Simulation summary

According to r²SCAN, triclinic LiAg3Hg2Si2Se8 [P1, #1] has a calculated energy band gap of 0.6 eV.
According to HSE, the (001) face of monoclinic barium tellurate [P21/c, #14] (20.3 Å thick film) has a calculated energy band gap of 4.3 eV.
According to HSE, the (11-20) face of rhombohedral TaVCrC2 (tantalum vanadium chromium carbide) [R3m, #160] (8.9 Å thick film) has a calculated energy band gap of 0.0 eV.
According to r2SCAN-L, the (001) face of monoclinic Y3Au2Ge4 (yttrium gold germanide) [C2/m, #12] (16.0 Å thick film) has a calculated energy band gap of 0.0 eV.
According to HSE, the (100) face of orthorhombic La-Zr-Cu compound LaZrCu [Cmcm, #63] (10.1 Å thick film) has a calculated energy band gap of 0.0 eV.
According to HSE, monoclinic Y-Au-Zn-Hg compound Y2Au2ZnHg2 [Cm, #8] has a calculated energy band gap of 0.0 eV.
According to HISS, the (10-11) face of rhombohedral Pd-Ni-Sn compound PdNi2Sn4 [R-3m, #166] (10.6 Å thick film) has a calculated energy band gap of 0.0 eV.
At the HSE level, BaRh2Zn [R3m] shows a calculated energy band gap of 0.0 eV.
According to HSE, Sr2In2O5 [C2/m] has a calculated energy band gap of 3.1 eV.
According to r²SCAN, rhombohedral Ba-Ca-Sr-Cd compound Ba3CaSr4Cd8 [R3m, #160] has a calculated energy band gap of 0.0 eV.
At the HSE12s level, the (100) surface of SrCu2As2 [P4/nmm] (4.2 Å film) shows a calculated energy band gap of 0.0 eV. Experiment gives bulk SrCu2As2 (I4/mmm) a band gap of 0 eV (a metal, no gap).
At the DFT-LDA level, a sheet of PdGeS3 [Cmc21] (2 layers) shows a calculated energy band gap of 0.7 eV.
At the HSE level, the (11-20) face of hexagonal BeHfSi (beryllium hafnium silicide) [P63/mmc, #194] (7.4 Å thick film) shows a calculated energy band gap of 0.0 eV.
At the HSE03 level, the (100) face of orthorhombic RbBa2TaO5 (rubidium barium tantalum oxide) [Immm, #71] (8.1 Å thick film) shows a calculated energy band gap of 3.2 eV.
According to HISS, an ultrathin sheet of monoclinic Mo2ReSSe5 [Cm, #8] (1L nanosheet) has a calculated energy band gap of 0.0 eV.
According to HSE, the (010) surface of Sc6BiSe3 [P21/m] (5.8 Å film) has a calculated energy band gap of 0.0 eV.
At the HSE level, monoclinic Ag2CuPSe4 [C2, #5] shows a calculated energy band gap of 1.3 eV.
According to HSE03, tetragonal KTlSe2 (potassium thallium selenide) [I4/mcm, #140] has a calculated energy band gap of 1.8 eV.
At the HSE level, the (11-20) face of hexagonal titanium monoselenide [P-6m2, #187] (8.4 Å thick film) shows a calculated energy band gap of 0.0 eV.
At the OFR2 level, monoclinic Sc-Ni-In compound Sc4Ni3In [C2/m, #12] shows a calculated energy band gap of 0.0 eV.
According to DFT-LDA, trigonal ZrMoWO8 (zirconium molybdenum tungsten oxide) [P3m1, #156] has a calculated energy band gap of 3.3 eV.
According to r²SCAN, the (100) face of tetragonal Ti-Au compound Ti2Au3 [P4/nmm, #129] (11.8 Å thick film) has a calculated energy band gap of 0.0 eV.
At the TASK level, the (100) face of monoclinic NaO2Cl [C2/c, #15] (5.8 Å thick film) shows a calculated energy band gap of 4.4 eV.
At the HISS level, the (100) face of tetragonal Zr-Zn-Al compound Zr2ZnAl [I4/mmm, #139] (4.3 Å thick film) shows a calculated energy band gap of 0.0 eV.